DFT results

## 3R-MoTe2 (R3m), +1.5% biaxial strain in the (0001) plane
B3LYP results
computed bandgap energy: 1.5 eV
expt.: unstrained MoTe2 (2H hexagonal, P63/mmc): band gap = 0.83 eV

## In$_4$AlAs$_4$Sb (R3m, #160), +2.25% shear strain between [1-100] and [11-20]
r²SCAN results
remark: doubtful: the gap is so narrow that the bands may be crossed or inverted
computed bandgap energy: 0.1 eV

## Sc$_2$O$_2$S (C2/c, #15)
vdW-DF2 results
computed bandgap energy: 2.4 eV

## BaFe$_2$PAs (I4mm, #107), -1.5% uniaxial strain along [100]
MS-PBEl results
computed bandgap energy: 0.0 eV

## TaTi3Si4 (Pmm2)
HSEsol results
computed bandgap energy: 0.0 eV

## RbMgAuSe$_2$ (P2/c, #13), on the lattice of KMgAuSe2
optB86b-vdW results
computed bandgap energy: 2.0 eV

## BaSrLa$_2$Au$_8$ (Immm, #71)
HSE results
computed bandgap energy: 0.0 eV

## LiBaAs (P6$_3$/mmc, #194)
GGA-PBEsol results
computed bandgap energy: 0.8 eV

## Sr$_2$As$_2$O$_2$S$_3$ (C2/m, #12)
DD-r2SCANH+SOC results
computed bandgap energy: 2.0 eV

## KMg$_2$Cd$_2$As$_3$ (R-3m, #166)
LDA results
computed bandgap energy: 0.1 eV

## wolframite-type GaTaO$_4$ (P2/c, #13)
TASK results
computed bandgap energy: 4.8 eV
expt.: band gap = 4.61 eV (powder, diffuse reflectance)

## AsP3 (R3)
HSE results
computed bandgap energy: 1.8 eV

## Cd$_4$Mg$_2$Se$_3$STe$_2$ (C2, #5)
HSE results
computed bandgap energy: 1.8 eV

## Al$_7$P$_3$As$_3$Sb (R3m, #160)
HSE results
computed bandgap energy: 0.8 eV

## ZrMo$_3$CN (Imm2, #44)
HSE results
computed bandgap energy: 0.0 eV

## LiLa$_2$AuO$_2$Te$_2$ (P-4m2, #115), +1.5% biaxial strain in the (001) plane
GGA-PBEsol results
computed bandgap energy: 1.3 eV

## IrAgCu$_2$Al$_4$ (P3m1, #156)
r²SCAN results
computed bandgap energy: 0.0 eV

## γ-InSe (R3m), +3% shear strain between [1-100] and [0001]
LDA results
computed bandgap energy: 0.2 eV
expt.: unstrained InSe (rhombohedral, R3m): band gap = 1.32 eV (indirect)

## ScPdNiIn (F-43m)
r²SCAN results
computed bandgap energy: 0.0 eV

## cubic perovskite BaNbO$_3$ (Pm-3m, #221), at 10 GPa
SCAN results
computed bandgap energy: 0.0 eV

## Sn2CdO2Cl2 (C2/m), on the lattice of Sn2ZnO2Cl2
r2SCAN+rVV10 results
computed bandgap energy: 2.4 eV

## wurtzite GaP (P6$_3$mc, #186)
GW (G₀W₀@HSE06) results
computed bandgap energy: 2.5 eV
expt.: GaP (P63mc): band gap = 2.19 eV (nanostructure, film, 10 K, photoluminescence excitation)

## LiLaTe$_2$ (P-3m1, #164)
MGGAC results
computed bandgap energy: 1.8 eV

## ScAg2Ga (P4/mmm)
optB88-vdW results
computed bandgap energy: 0.0 eV

## CdCl$_3$ (C2, #5)
DD-PBE0 results
computed bandgap energy: 5.8 eV

## Cs$_3$Ag$_2$Br (P4/mmm, #123), on the lattice of Cs3Ag2I
HSE results
computed bandgap energy: 0.5 eV

## SrZnPdGe$_2$ (I-4m2, #119), on the lattice of SrMgPdGe2
HSE results
computed bandgap energy: 0.0 eV

## CaPt$_2$P$_4$ (I4/mmm, #139)
r²SCAN results
computed bandgap energy: 0.0 eV

## PbHfSe3 (P-1)
HSE results
computed bandgap energy: 1.0 eV

## Ag$_2$Sc$_2$S$_3$Se (C2, #5), +1% biaxial strain in the (001) plane
HSE results
computed bandgap energy: 2.7 eV

## LaZr$_2$Ga$_2$ (I4/mmm, #139)
r²SCAN results
computed bandgap energy: 0.0 eV

## PdMn7 (Fm-3m)
HSE results
computed bandgap energy: 0.0 eV